DFT results

orthorhombic La4Pt3Au (Pmm2) by r2SCAN → La 5d projected DOS at the Fermi level (states/eV per La atom) 0.99, La 4f projected DOS at the Fermi level (states/eV per La atom) 0.10, Pt 5d projected DOS at the Fermi level (states/eV per Pt atom) 0.12, Au 5d projected DOS at the Fermi level (states/eV per Au atom) 0.054
orthorhombic Mn5PdPt6 (Immm) by r2SCAN → ⟨V_Bader⟩(Mn) 10.2 Å3, ⟨V_Bader⟩(Pd) 15.1 Å3, ⟨V_Bader⟩(Pt) 18.6 Å3
Ca2ZnGa6 (C2/m) by r2SCAN → L* value 86, a* (CIELAB colour) 1, CIELAB b* (+ yellow, − blue) 1, colour coordinate C* (CIELAB) 1
hexagonal GdAuSn (P63mc) by r2SCAN → density of states at the Fermi level with spin-orbit coupling 0.11 per eV per atom
triclinic Cs4Cr2S5 (P-1) by r²SCAN+rVV10 → largest local spin moment inside an integration sphere 2.76 μB
hexagonal Dy3(SeO3)4F (P63mc) by HSE06 (remark: 4f levels left out) → calculated VBM–CBM gap 5.49 eV
monoclinic Sc4RuTe (P21/m) by r2SCAN → ⟨V_Bader⟩(Sc) 14.8 Å3, ⟨V_Bader⟩(Ru) 33.5 Å3, ⟨V_Bader⟩(Te) 40.0 Å3
C10H16N2O3S4 (C2/c) by r²SCAN + spin-orbit coupling → spin splitting of the valence band 0.00 meV, coefficient α of the SOC-induced valence-band spin splitting 0.00 eV Å, conduction-band spin splitting 0.00 meV, spin-splitting coefficient α for conduction electrons 0.00 eV Å
tetragonal MgIrIn (P42/mmc) by r2SCAN → hyperbolic spectral bandwidth Δ(ħω) 0.00 eV, average interband dielectric loss factor ε″ over the 800–2500 nm band 4.3
monoclinic Pd8InSn2 (C2/m) by r2SCAN → (ρλ)_max (worst transport axis) 12.5 ×10⁻¹⁶ Ω m²
SrSnOTe (Pbcm) by r²SCAN+rVV10 → splitting of the top two valence bands 0.00 eV
monoclinic K2BaCd2O4 (C2/m) by r2SCAN → 3p-projected electron count per K site in the occupied bands 6.0, occupied K 3p band centre relative to the VBM -12.58 eV, 5p-projected electron count per Ba site in the occupied bands 5.9, occupied Ba 5p band centre relative to the VBM -10.58 eV, 4d-projected electron count per Cd site in the occupied bands 9.9, occupied Cd 4d band centre relative to the VBM -6.92 eV
PbFCl-type LaSeF (P4/nmm) by r2SCAN → EFG Vzz (La) 3.87 ×10²¹ V/m², η of the EFG at La 0.00, unsigned quadrupole coupling constant (QCC) of La 19.3 MHz, position of the highest-frequency peak in the lanthanum NQR spectrum 4.13 MHz, EFG Vzz (Se) -4.12 ×10²¹ V/m², η of the EFG at Se 0.00
NaSr2NpO6 (P21/c) by r2SCAN → ⟨V_Bader⟩(Na) 8.0 Å3, ⟨V_Bader⟩(Sr) 17.1 Å3, ⟨V_Bader⟩(Np) 12.9 Å3, ⟨V_Bader⟩(O) 15.6 Å3
tetragonal La2Rh3CuGa4 (P-4m2) by r2SCAN → ⟨V_Bader⟩(La) 21.5 Å3, ⟨V_Bader⟩(Rh) 22.0 Å3, ⟨V_Bader⟩(Cu) 15.7 Å3, ⟨V_Bader⟩(Ga) 15.7 Å3
Sb2Se3 (P21/c) by r²SCAN+rVV10 → atomic volume 28.6 Å³/atom; vs expt.: Sb2Se3 (Pnma): volume 27.09 Å³/atom (diffraction)